Q: What does RPBE+D3 give for a sheet of InTe (R3m) (2 layers)?
A: The E_vac − E_CBM is 4.03 eV.

Q: What does DFT (LDA) give for a sheet of alpha-GeSe (Pnma) (3 layers)?
A: The E_vac − E_CBM is 3.85 eV.
In experiments on GeSe (Pnma), the electron affinity is 4.27 eV (ionisation energy less the band gap).